Computed values

compound & symmetry & case & experiment & functional & calculated lowest direct bandgap [eV] \\
\hline
C₃H₆MoN₂O₆ & #11 & at p = 3 GPa & - & evGW0@r2SCAN & 5.877 \\
ScNbO₄ & #65 & -0.8% strain applied along the [100] axis & unstrained ScNbO4 (monoclinic wolframite-type, P2/c): band gap 4.8 eV (powder, UV-vis diffuse reflectance) & r2SCAN & 2.498 \\